Calculated properties

crystal & symmetry & case & theory & remark & result & observed \\
\hline
trigonal WSnSe4 & P3m1 & at the lattice parameters of WSnS4 & r²SCAN+rVV10 & - & density of states within about 0.2 eV of the Fermi level 0.184 states/eV per atom & - \\
hexagonal InGaO3 & - & - & GGA-PBE & - & mean electron mass 0.20 electron masses & - \\
cadmium thiogallate (CdGa2S4) & - & - & WC & - & mean electron mass 0.21 electron masses & electron mass = 0.21 m_e (single crystal, along c, 10 K, analysis of measured exciton spectra) \\
FePt2 & I4/mmm & - & EAM (force field) & - & volume 13 Å³ per atom & - \\
2H graphite (C) & - & biaxial ε∥ = +1%, (0001) plane & HSE06 hybrid DFT & - & calculated band gap 0.0 eV & unstrained C (graphite, P63/mmc): band gap = 0.0 eV (0 K) \\
tetragonal AgSbF2Br2 & P4mm & biaxial ε∥ = -0.5%, (001) plane & PBE+D3(BJ) & - & density of states within about 0.2 eV of the Fermi level 0.091 states/eV per atom; energy relative to the unstrained cell 0.169 meV/atom; mean in-plane stress, positive in tension -0.401 GPa & - \\
orthorhombic TaVO4 & Cmmm & - & PET-OMat-S (machine-learned potential) & - & volume 12 Å³ per atom & - \\
monoclinic NaMg4LaBi4 & P2/m & - & BLYP+D3 & - & hole mass (harmonic mean over directions) 0.177 m_e & - \\
Fe2ZrSi2 & I4/mmm & -1.2% biaxial strain in the (001) plane & GGA-PBE & - & density of states within about 0.2 eV of the Fermi level 0.860 states/eV per atom; energy relative to the unstrained cell 3.298 meV/atom; mean in-plane stress, positive in tension -3.133 GPa & - \\
trigonal CdAl2HfO6 & P-3m1 & - & GW (G0W0@PBE) & - & calculated smallest direct gap 3.332 eV & - \\
cubic PbZrO3 & - & - & GGA-PBEsol & - & mean electronic relative permittivity 6.963; long-wavelength refractive index (mean over directions) 2.639; birefringence (extraordinary less ordinary index) 0.000 & PbZrO3 (Pbam): electronic permittivity = 4.8, refractive index = 2.18 (at 589 nm, middle principal value) \\
monoclinic SrC2N2S2 & C2/c & - & optB88-vdW & doubtful & hole mass (harmonic mean over directions) 1.572 m_e & - \\